Simulation summary

crystal  space group  system  measured  method  remark  result
orthorhombic As2TaW  Pmm2  uniaxial strain ∥ [001]: -1.5%, transverse dimensions constant  -  BLYP  -  density of states N(E) averaged over approximately EF ± 0.2 eV 0.394 states/eV per atom; average Fermi velocity 4.536 10⁵ m/s
orthorhombic N2VW  Pmm2  (001)-plane biaxial strain: +1.6%  -  TPSS  -  density of states N(E) averaged over approximately EF ± 0.2 eV 0.483 states/eV per atom
HfZrNb2Se8  -  sheet, on the lattice of HfZrTi2Se8  -  DFT-PBEsol  -  density of states N(E) averaged over approximately EF ± 0.2 eV 0.437 states/eV per atom
tetragonal AuPb4Rh  I422  -  -  DFT-PBEsol  -  density of states N(E) averaged over approximately EF ± 0.2 eV 0.517 states/eV per atom
ReSSe  -  two-dimensional (2D) nanosheet, at the lattice parameters of VSSe  -  DFT-PBEsol  -  density of states N(E) averaged over approximately EF ± 0.2 eV 0.358 states/eV per atom
tetragonal HfNbO6Sr2  P4/mmm  at 3 GPa  -  WC  -  density of states N(E) averaged over approximately EF ± 0.2 eV 0.215 states/eV per atom
TaNbC  P3m1  -0.75% biaxial strain in the (0001) plane  -  DFT-PBE  -  density of states N(E) averaged over approximately EF ± 0.2 eV 0.284 states/eV per atom
MgAg2SnSe4  C2/m  -  -  DFT-PBEsol  -  density of states N(E) averaged over approximately EF ± 0.2 eV 0.352 states/eV per atom
monoclinic CrMoSi2  P21  -  -  WC  -  density of states N(E) averaged over approximately EF ± 0.2 eV 0.889 states/eV per atom
monoclinic Cd3Ni3Te4  Pm  (010)-plane biaxial strain: -1.6%  -  DFT-PBEsol  -  density of states N(E) averaged over approximately EF ± 0.2 eV 0.482 states/eV per atom; elastic strain energy 2.900 meV/atom; mean in-plane stress (negative in compression) -1.338 GPa
NiAs-type ferrous oxide  -  uniaxial strain ∥ [11-20]: +4.5%, transverse dimensions constant  FeO (Fm-3m): ordered moment 4.03 μB (for Fe, for the composition Fe₀.₉₉O, at 8 K, by neutron diffraction, on a powder)  DFT-PBEsol  -  density of states N(E) averaged over approximately EF ± 0.2 eV 0.847 states/eV per atom; average Fermi velocity 1.851 10⁵ m/s; maximum atom-resolved spin moment 3.387 μ_B
rhombohedral HfN5Ti2Zr2  R-3m  (0001)-plane biaxial strain: -2.4%  -  DFT-r2SCAN  -  density of states N(E) averaged over approximately EF ± 0.2 eV 0.361 states/eV per atom
tetragonal Te4Zr5  I4/m  -  -  DFT-PBEsol  -  density of states N(E) averaged over approximately EF ± 0.2 eV 0.586 states/eV per atom
trigonal In3NiPd  P3m1  uniaxial strain ∥ [0001]: +1.5%  -  DFT-PBEsol  -  density of states N(E) averaged over approximately EF ± 0.2 eV 0.303 states/eV per atom; longitudinal stress in uniaxial tension (+) or compression (−) 2.536 GPa
cubic tellurium  Pm-3m  uniaxial strain ∥ [110]: -3%  -  rSCAN  -  density of states N(E) averaged over approximately EF ± 0.2 eV 0.554 states/eV per atom; average Fermi velocity 15.69 10⁵ m/s; longitudinal stress in uniaxial tension (+) or compression (−) -0.544 GPa
Ni2SeTe  P-6m2  -  -  DFT-PBEsol  -  density of states N(E) averaged over approximately EF ± 0.2 eV 0.601 states/eV per atom; average Fermi velocity 4.451 10⁵ m/s
hexagonal Ba3C  P63/mcm  -  -  optB88-vdW  -  density of states N(E) averaged over approximately EF ± 0.2 eV 0.906 states/eV per atom
cubic HgNi  Pm-3m  -  -  SCAN  -  density of states N(E) averaged over approximately EF ± 0.2 eV 0.568 states/eV per atom; average Fermi velocity 5.751 10⁵ m/s
orthorhombic Nb2Ru4TaTi  Amm2  at 4 GPa  -  DFT-r2SCAN  -  density of states N(E) averaged over approximately EF ± 0.2 eV 0.872 states/eV per atom
KMnP  P4/nmm  at 2 GPa  KMnP (P4/nmm) at ambient pressure: ordered moment 3.96 μB (powder, for Mn, 12 K, neutron diffraction)  DFT (LDA)  not the ground state  density of states N(E) averaged over approximately EF ± 0.2 eV 0.786 states/eV per atom; spin polarisation near the Fermi level -33.72 %; maximum atom-resolved spin moment 1.571 μ_B
orthorhombic GaZr  Pnma  -  -  DFT (LDA)  -  density of states N(E) averaged over approximately EF ± 0.2 eV 0.567 states/eV per atom
tetragonal C2HfMo  P4/mmm  at the lattice parameters of TaMoC2  -  DFT-PBEsol  -  density of states N(E) averaged over approximately EF ± 0.2 eV 0.375 states/eV per atom; average Fermi velocity 6.982 10⁵ m/s
In  I4/mmm  -  -  DFT-PBEsol  -  density of states N(E) averaged over approximately EF ± 0.2 eV 0.448 states/eV per atom; average Fermi velocity 15.12 10⁵ m/s
LaCuO3  R-3c  -  -  r2SCAN+D4  -  density of states N(E) averaged over approximately EF ± 0.2 eV 0.258 states/eV per atom